{"compound": "Li2PbIn", "space_group": "Fm-3m", "method": "r2SCAN", "density of states within about 0.2 eV of the Fermi level [states/eV per atom]": 0.293, "mean Fermi velocity [10⁵ m/s]": 12.43}
{"compound": "Sb4S3Se3", "system": "sheet, -1% biaxial strain in its plane", "method": "HSE06", "theoretical band gap [eV]": 1.6}
{"compound": "WMoS4", "system": "2D sheet, +1.5% uniaxial strain in its plane, at right angles to a shortest lattice vector", "method": "PBEsol", "electron affinity [eV]": 4.1}
{"compound": "La2PdNiGa4", "space_group": "Amm2", "system": "+1% uniaxial strain along [010]", "method": "LDA", "density of states within about 0.2 eV of the Fermi level [states/eV per atom]": 0.679}
{"compound": "SnGeSi2O8", "space_group": "P3", "system": "at 8 GPa", "method": "r2SCAN", "lattice constant a [Å]": 4.870, "lattice constant c [Å]": 9.126, "density [g/cm³]": 3.326, "mean distance to the nearest neighbour [Å]": 1.658, "shortest distance from Sn to its first shell of neighbours [Å]": 1.878, "longest distance from Sn to its first shell of neighbours [Å]": 1.920}
{"compound": "V4ZrN5", "space_group": "R-3m", "method": "PET-OMat-S (machine-learned potential)", "elastic constant C44 [GPa]": 168.3, "Poisson's ratio (Hill average)": 0.311, "longitudinal speed of sound in a polycrystal [km/s]": 8.085, "transverse speed of sound in a polycrystal [km/s]": 4.236, "elastic Debye temperature [K]": 667.7}
{"compound": "MgGa2SiO6", "space_group": "P-6m2", "system": "at 3 GPa", "method": "PBE", "theoretical smallest direct gap [eV]": 0.821}
{"compound": "Ta2Nb3C2N3", "space_group": "Amm2", "system": "+1.2% biaxial strain in the (001) plane", "method": "PBEsol", "volume [Å³/atom]": 11}
{"compound": "NiFe", "space_group": "Cm", "method": "PBE", "net magnetic moment [μB/atom]": 1.6, "measured": "Fe0.5Ni0.5 (alloy, Fm-3m): saturation moment per atom 1.56 μB (single crystal, 300 K, disordered, volume magnetization)"}
{"compound": "Ni4SiPd3", "space_group": "Pm", "system": "no spin", "method": "LDA", "density of states within about 0.2 eV of the Fermi level [states/eV per atom]": 1.296}
{"compound": "cubic CsPbBr3", "system": "+1.5% biaxial strain in the (001) plane", "method": "LAK", "hole mass (harmonic mean over directions) [m_e]": 0.230, "mean in-plane stress, positive in tension [GPa]": 0.769, "measured": "unstrained CsPbBr3 (Pnma): hole mass 0.26 m_e (angle-resolved photoelectron spectroscopy)"}
{"compound": "2H-WSe2", "space_group": "P63/mmc", "system": "+3% biaxial strain in the (0001) plane, other dimensions held", "method": "PBE0@PBE", "theoretical band gap [eV]": 1.9, "measured": "unstrained WSe2 (2H, P63/mmc): band gap 1.2 eV"}
{"compound": "chalcopyrite CdSiAs2", "method": "PBEsol+D3(BJ)", "mean electron effective mass [m_e]": 0.05}
{"compound": "rhombohedral perovskite KNbO3", "method": "r2SCAN", "volume [Å³/atom]": 13, "measured": "KNbO3 (P4mm): volume 12.98 Å³/atom (diffraction)"}
{"compound": "Cs2LaLuS4", "space_group": "C2/m", "method": "PBE", "volume [Å³/atom]": 31}
{"compound": "Cu6AlGe", "space_group": "Pmm2", "method": "r2SCAN+D3(BJ)", "remark": "doubtful: it includes the strain energy of another functional's geometry", "formation energy [eV/atom]": -0.1}
{"compound": "Fe2NiSi", "space_group": "F-43m", "system": "at 10 GPa", "method": "PET-OMat-S (machine-learned potential)", "volume [Å³/atom]": 11}
{"compound": "NaLiZr4O8", "space_group": "F-43m", "method": "PBE", "volume [Å³/atom]": 14}
{"compound": "TaSbO5", "space_group": "Pm", "method": "revTPSS", "hole mass (harmonic mean over directions) [m_e]": 1.971}
{"compound": "Ge2Al2Te5", "space_group": "P-3m1", "method": "LDA", "elastic constant C44 [GPa]": 13.31, "Poisson's ratio (Hill average)": 0.286}
{"compound": "HoCoCd2Ga3", "space_group": "P-4m2", "method": "MACE-MPA-0 (machine-learned potential)", "lowest optical phonon at the zone centre (negative if imaginary) [cm⁻¹]": 56.17}
{"compound": "InScO3", "space_group": "P63/mmc", "system": "on the lattice of InGaO3", "method": "PBE0", "theoretical band gap [eV]": 5.1}
{"compound": "ScIn3O6", "space_group": "R32", "system": "R32 order with 50% unlike pairs", "method": "LDA", "remark": "doubtful: it includes the strain energy of another functional's geometry", "energy relative to the R3 order [meV/atom]": 0.922}
{"compound": "MoS2", "system": "sheet, +1.6% uniaxial strain in its plane, at right angles to a shortest lattice vector", "method": "PBE", "mean distance to the nearest neighbour [Å]": 2.413, "height between the outermost atoms [Å]": 3.114, "shortest distance from Mo to its first shell of neighbours [Å]": 2.413, "longest distance from Mo to its first shell of neighbours [Å]": 2.427, "transverse strain in the plane [%]": -0.376}
{"compound": "monoclinic NiP2", "space_group": "C2/c", "method": "r2SCAN", "lowest optical phonon at the zone centre (negative if imaginary) [cm⁻¹]": 120.0}
{"compound": "CuPt-ordered Ga2AsSb", "space_group": "R3m", "system": "-0.75% biaxial strain in the (0001) plane", "method": "PBEsol", "volume [Å³/atom]": 25}
{"compound": "2H-SiC", "space_group": "P63mc", "method": "PBE", "shear modulus (Hill average) [GPa]": 185.1, "Young's modulus (Hill average) [GPa]": 430.6, "elastic constant C11 [GPa]": 493.9, "elastic constant C12 [GPa]": 100.8, "elastic constant C13 [GPa]": 48.46, "measured": "SiC (alpha, P63mc): shear modulus 180 GPa (ceramic, 298 K, sintered, nearly fully dense, B and C sintering aids); SiC (phase not stated): Young's modulus 440 GPa (ceramic, fully dense)"}
{"compound": "RhNiAl2", "space_group": "P4/mmm", "system": "-1.2% uniaxial strain along [001]", "method": "MACE-MPA-0 (machine-learned potential)", "remark": "without LO-TO splitting", "highest zone-center phonon frequency [cm-1]": 376}
{"compound": "LiBiTi2O6", "space_group": "R3", "system": "+1% biaxial strain in the (0001) plane", "method": "r2SCAN", "theoretical smallest direct gap [eV]": 3.230}
{"compound": "LiCa4GaAs4", "space_group": "Cm", "system": "+0.8% uniaxial strain along [001]", "method": "PET-OMat-S (machine-learned potential)", "lowest optical phonon at the zone centre (negative if imaginary) [cm⁻¹]": 78.06}
{"compound": "fluorite-type GeO2", "method": "PBEsol", "density [g/cm³]": 6.382, "mean distance to the nearest neighbour [Å]": 2.068, "lattice constant a [Å]": 4.775, "shortest distance from Ge to another atom [Å]": 2.068, "measured": "GeO2 (tetragonal, P42/mnm): density 6.239 g/cm³ (298 K)"}
{"compound": "Mo2Se3Te", "space_group": "P-6m2", "system": "P3m1 order with 15% unlike pairs", "method": "r2SCAN+D3(BJ)", "formation energy [eV/atom]": -0.6}